DFT results

[PBE+D3] BiSbTe3, 2D form, in-plane ε_xx = ε_yy = +0.75%: energy relative to the unstrained cell = 0.926 meV/atom, mean in-plane stress, positive in tension = 0.600 N/m
[GFN1-xTB (tight binding)] GeC, 2D form, uniaxial strain of +1.6% parallel to the shortest primitive vector, no Poisson relaxation: energy relative to the unstrained cell = 5.208 meV/atom, uniaxial stress, positive in tension = 2.209 N/m
[PBEsol] SnSb2S2Te2, sheet, +1% biaxial strain in its plane (remark: without LO-TO splitting): highest zone-center phonon frequency = 235 cm⁻¹
[PBE] Hf2NbMoN4 (space group P-6m2), +1% isotropic strain within the (0001) plane: density of states within about 0.2 eV of the Fermi level = 0.450 states/eV per atom, energy relative to the unstrained cell = 4.058 meV/atom, mean in-plane stress, positive in tension = 5.538 GPa
[PBEsol] ZrSiC2 (space group P3m1): lattice constant a = 3.299 Å, lattice constant c = 11.17 Å, density = 4.522 g/cm³, mean distance to the nearest neighbour = 1.988 Å
[PBE] ZrTiN2 (space group R-3m), pressurized to 5 GPa: density of states within about 0.2 eV of the Fermi level = 0.399 states/eV per atom
[MACE-MPA-0 (machine-learned potential)] calcite-type FeBO3, +0.8% [0001] uniaxial strain (remark: not the ground state): volume = 9.4 Å³ per atom [experimental value: unstrained FeBO3 (R-3c): volume = 8.95 Å³/atom (diffraction)]
[LDA] Sc2InN3 (space group Immm): lowest optical phonon at the zone centre (negative if imaginary) = 140.9 cm⁻¹
[EAM (force field)] FeCoNi (space group I4mm): volume = 11.2 Å³ per atom
[PBEsol] Ge2STe (space group Cm), -2% biaxial strain in the (100) plane: volume = 22.4 Å³ per atom
[LDA] Sn2NF4I (space group Pmmm): volume = 22.0 Å³ per atom
[optB88-vdW] Cd10SSe9 (space group Cm), +4.5% shear strain between [010] and [100]: hole mass (harmonic mean over directions) = 0.160 m_e
[PW91] CoNiGe2Si2 (space group R-3m): volume = 14.4 Å³ per atom
[optB86b-vdW] TiNi2In (space group Fm-3m): density of states within about 0.2 eV of the Fermi level = 0.887 states/eV per atom, mean Fermi velocity = 2.849 10⁵ m/s
[PBE+D3(BJ)] WMoSe4 (space group P-3m1), +3% biaxial strain in the (0001) plane: volume = 20.8 Å³ per atom
[PET-OMat-S (machine-learned potential)] Y4MnFe3Si4 (space group P-4m2): shear modulus (Hill average) = 48.83 GPa, Young's modulus (Hill average) = 122.5 GPa, elastic constant C11 = 167.7 GPa, elastic constant C12 = 49.70 GPa, elastic constant C13 = 60.83 GPa, elastic constant C33 = 93.19 GPa
[PBE] CoO (space group P42/mmc): density = 6.386 g/cm³, mean distance to the nearest neighbour = 1.885 Å, lattice constant a = 2.747 Å, lattice constant c = 5.164 Å, mean distance from the Co site to its 4 nearest neighbours = 1.885 Å [experimental value: CoO (phase not stated): density = 6.45 g/cm³ (cubic)]
[LAK] Fe2Mo (space group P63/mmc): density of states within about 0.4 eV of the Fermi level = 0.623 states/eV per atom, spin polarisation near the Fermi level = -1.45 %, largest spin moment on one atom = 2.728 μB
[MACE-MPA-0+D3(BJ) (machine-learned potential)] Hf2TiS3Se3 (space group P3m1): volume = 21.8 Å³ per atom
[PBE] Co2WReO8 (space group P2): formation energy = -1.48 eV per atom
[PET-OMAD-S (machine-learned potential)] LiAg (space group Pm-3m), same cell size and shape as MgAg: elastic constant C11 = 19.77 GPa, elastic constant C12 = 20.94 GPa, elastic constant C44 = 23.61 GPa
[PET-OMat-S (machine-learned potential)] BaSnSTe (space group Pmm2): volume = 35.7 Å³ per atom
[MACE-MPA-0 (machine-learned potential)] TeMoO6 (space group P4mm): volume = 14.2 Å³ per atom
[rev-vdW-DF2] SnWSeTe3 (space group P3m1): formation energy = -0.02 eV per atom